calcium aluminum zirconium oxide (CaAl₂ZrO₆) in P4/mmm, at the lattice parameters of SrAl₂ZrO₆ | GGA-PBE | calculated minimum direct band gap: 2.346 eV
Rb2KAsF6 in Fm-3m, +0.75% shear strain between [001] and [110] | HSE06@PBE | calculated minimum direct band gap: 5.976 eV
cadmium mercury sulfide (Cd₃HgS₄) in P3m1 | PBE0@PBE | calculated minimum direct band gap: 2.179 eV
ZrS2 in Pca21 | rSCAN | calculated minimum direct band gap: 1.484 eV
indium gallium selenide (InGaSe₂), atomically thin sheet, uniaxial strain of +1.6% parallel to the shortest primitive vector | HSE03 | calculated minimum direct band gap: 2.000 eV
silver tetrathiophosphate in Pmn2₁, (001) plane strained biaxially by +3.6% | HSE06@PBE | calculated minimum direct band gap: 2.138 eV [measured: unstrained Ag3PS4 (Pmn21): band gap 2.43 eV (powder, diffuse reflectance)]
lead indium zirconium oxide (PbIn₂ZrO₆) in R32, at 3 GPa | r²SCAN | calculated minimum direct band gap: 2.496 eV
cubic calcium titanium oxide in Pm-3m, at 12 GPa | LDA | calculated minimum direct band gap: 2.307 eV [measured: CaTiO3 (orthorhombic perovskite, Pnma) at ambient pressure: smallest direct gap 3.5 eV (Gamma-Gamma, approximate)]
orthorhombic barium indate, -2.25% uniaxial strain parallel to [100] | PW91 | calculated minimum direct band gap: 1.113 eV [measured: Ba2In2O5 (Ima2): optical gap 2.94 eV (at an unstated temperature, by diffuse reflectance spectroscopy, on a polycrystal)]
calcium strontium zirconium oxide (CaSrZr₂O₆) in Amm2 | HSE06@PBE | calculated minimum direct band gap: 5.849 eV
CuAu-ordered Ga2AsP in P-4m2, +3% biaxial strain in the (001) plane, other dimensions held | LDA (remark: doubtful: the gap is so narrow that the bands may be crossed or inverted) | calculated minimum direct band gap: 0.086 eV [measured: GaP0.5As0.5 (alloy, F-43m): smallest direct gap 2.04 eV (polycrystal, 1e+17 carriers per cm³, 300 K, electroreflectance)]
ZnI2O6 in P21, -1.5% biaxial strain in the (001) plane | GGA-PBEsol | calculated minimum direct band gap: 2.916 eV